BiBr2H (space group P63/mmc), fixed YHBr2 cell by rVV10 (remark: without LO-TO splitting) -> top zone-centre optical mode 750 cm-1
delta-AuSn (space group P63/mmc) by vdW-DF (remark: without LO-TO splitting) -> top zone-centre optical mode 129 cm-1
S5Te3Ti4 (space group P3m1), +2.4% uniaxial strain parallel to [11-20] by rVV10 (remark: without LO-TO splitting) -> top zone-centre optical mode 336 cm-1
BaFSbSr (space group P4/nmm) by PET-MAD-S 1.6 (machine-learned potential) (remark: without LO-TO splitting) -> top zone-centre optical mode 220 cm-1
Hf2Ti2As (space group P-3m1) by DFT-PBEsol (remark: without LO-TO splitting) -> top zone-centre optical mode 261 cm-1
AsBr2CaClPb2 (space group P4/mmm) by hybrid DFT (HSE06) (remark: without LO-TO splitting) -> top zone-centre optical mode 154 cm-1
magnesium tin zinc telluride (MgSnZn2Te4) (space group C2/m), fixed CdSnZn2Te4 cell by DFT-PBEsol (remark: without LO-TO splitting) -> top zone-centre optical mode 205 cm-1
Pd-In-Zn compound PdIn3Zn4 (space group P4/mmm) by N12 (remark: without LO-TO splitting) -> top zone-centre optical mode 172 cm-1
beryllium zinc lead telluride (BeZnPbTe3) (space group Cc), fixed BeZnCdTe3 cell by hybrid DFT (HSE06) (remark: without LO-TO splitting) -> top zone-centre optical mode 496 cm-1
indium gallium antimonide (InGa3Sb4) (space group P-43m) by DFT-PBEsol (remark: without LO-TO splitting) -> top zone-centre optical mode 207 cm-1
γ-H4NBr (space group P4/nmm), +0.75% uniaxial strain along [100] by HSE06+D3 (remark: without LO-TO splitting) -> top zone-centre optical mode 3297 cm-1 [experimental value: unstrained H4NBr (phase II, disordered cubic (CsCl type), P-43m): highest zone-centre phonon = 3135 cm⁻¹ (single crystal, 300 K, F2 N-H stretch (nu3), highest Raman-active fundamental, Raman scattering)]
AlB2-type HfB2 (space group P6/mmm), +2% uniaxial strain along [1-100], other dimensions held by DFT (r2SCAN) (remark: without LO-TO splitting) -> top zone-centre optical mode 804 cm-1
Ag2S3Si (space group Cc) by DFT-PBEsol (remark: without LO-TO splitting) -> top zone-centre optical mode 561 cm-1
Ti-Cu compound Ti3Cu (space group I4/mmm) by PET-MAD-S 1.6 (machine-learned potential) (remark: without LO-TO splitting) -> top zone-centre optical mode 282 cm-1
hexagonal BN by r2SCAN+rVV10 (remark: without LO-TO splitting) -> top zone-centre optical mode 1363 cm-1 [experimental value: highest zone-centre phonon = 1367 cm⁻¹ (hexagonal, AA' stacking, infrared spectroscopy)]
NiAs-type AlAs (space group P63/mmc), -1% uniaxial strain along [0001] by PET-OMat-S (machine-learned potential) (remark: without LO-TO splitting) -> top zone-centre optical mode 339 cm-1 [experimental value: unstrained AlAs (zinc blende, F-43m): highest zone-centre phonon = 363 cm⁻¹ (Raman)]
Hf-W-In compound Hf2WIn (space group P4/mmm) by vdW-DF3-opt2 (remark: without LO-TO splitting) -> top zone-centre optical mode 170 cm-1
BiLi2SbSe4 (space group P2/m), fixed Li2BiSbS4 cell by DFT (r2SCAN) (remark: without LO-TO splitting) -> top zone-centre optical mode 289 cm-1
Ca-Mg-Ag-La compound CaMgAgLa (space group F-43m) by PET-OMat-S (machine-learned potential) (remark: without LO-TO splitting) -> top zone-centre optical mode 197 cm-1
B2Ga2InSb5 (space group R3m) by DFT (r2SCAN) (remark: without LO-TO splitting) -> top zone-centre optical mode 551 cm-1
NbV4W (space group F-43m) by DFT-PBEsol (remark: without LO-TO splitting) -> top zone-centre optical mode 417 cm-1
NbVPt2 (space group P4/mmm) by PET-OMat-S (machine-learned potential) (remark: without LO-TO splitting) -> top zone-centre optical mode 244 cm-1
Ag-Cu-Al compound AgCu2Al (space group I4/mmm) by EAM (force field) (remark: without LO-TO splitting) -> top zone-centre optical mode 262 cm-1
ZrGeO4 (space group I-4m2) by SevenNet-l3i5 (machine-learned potential) (remark: without LO-TO splitting) -> top zone-centre optical mode 681 cm-1 [experimental value: ZrGeO4 (I41/a): highest zone-centre phonon = 802 cm⁻¹ (powder, Raman spectroscopy)]
cesium actinium selenide (CsAcSe2) (space group P63/mmc) by DFT-PBEsol (remark: without LO-TO splitting) -> top zone-centre optical mode 164 cm-1
Zn-Cu compound Zn4Cu (space group I4/mmm), fixed Pt4Cu cell by DFT-PBEsol (remark: without LO-TO splitting) -> top zone-centre optical mode 174 cm-1
tin silicide (Sn7Si) (space group R3m), (11-20)-plane biaxial strain: +0.75% by DFT (r2SCAN) (remark: without LO-TO splitting) -> top zone-centre optical mode 319 cm-1
B2In3P2Sb3 (space group R3m) by DFT-PBEsol (remark: without LO-TO splitting) -> top zone-centre optical mode 525 cm-1
Al3N2P (space group Imm2) by DFT-PBEsol (remark: without LO-TO splitting) -> top zone-centre optical mode 652 cm-1
Ta-Pd-Al compound TaPd2Al (space group P4/mmm), (001)-plane biaxial strain: -1% by PET-OMat-S (machine-learned potential) (remark: without LO-TO splitting) -> top zone-centre optical mode 283 cm-1
RbNa2TaSe4 (space group I-42m), at 8 GPa by DFT (r2SCAN) (remark: without LO-TO splitting) -> top zone-centre optical mode 297 cm-1
AgCNO (space group P21/m), (001)-plane biaxial strain: +1% by r2SCAN+D3(BJ) (remark: without LO-TO splitting) -> top zone-centre optical mode 2241 cm-1 [experimental value: unstrained AgCNO (P21/m): highest zone-centre phonon = 2152 cm⁻¹ (powder, FT-IR absorption)]